Computed values

tetragonal CoAl3 [P4/mmm] (with the lattice vectors of TiAl3) was studied in WC, where its density of electronic states g(E) within roughly 0.2 eV on either side of the Fermi level equals 0.494 states/eV per atom and its Fermi-surface average of vF equals 5.828 10⁵ m/s.

Within r2SCAN+D3(BJ), trigonal silicon monophosphide [P-3m1] is found to have a V/N of 20 A^3/atom. In experiments on SiP (Cmc21), the volume is 20.64 Å³/atom (293 K, diffraction).

rhombohedral YTl2InCl6 [R3] was studied in PET-OMat-S (machine-learned potential), where its isotropic shear modulus μ (Hill approximation) equals 4.71 GPa, its E_VRH equals 12.80 GPa, its elastic stiffness c11 equals 24.25 GPa, its elastic stiffness c12 equals 16.83 GPa, its elastic stiffness c13 equals 11.40 GPa and its elastic stiffness c33 equals 15.55 GPa.

Rb2LiInBr2Cl4 [P-1] was studied in r2SCAN0, where its calculated minimum vertical band gap equals 5.505 eV.

Within r²SCAN, Be2Zn3S2Se3 [R3m] is found to have a V/N of 19 A^3/atom.

Within GGA-PBEsol, tetragonal WFe3Si2 [P4/mmm] (remark: without LO-TO splitting) is found to have a top zone-centre optical mode of 450 cm⁻¹.

tetragonal K2TlTaSe4 [I-42m] ((001) in-plane biaxial strain of -3.6%, no out-of-plane cell relaxation) was studied in HSE06+BSE, where its binding energy of the first direct exciton equals 0.380 eV.

hexagonal Ti4InSiN2 [P-6m2] was studied in DFT-LDA, where its V/N equals 13 A^3/atom.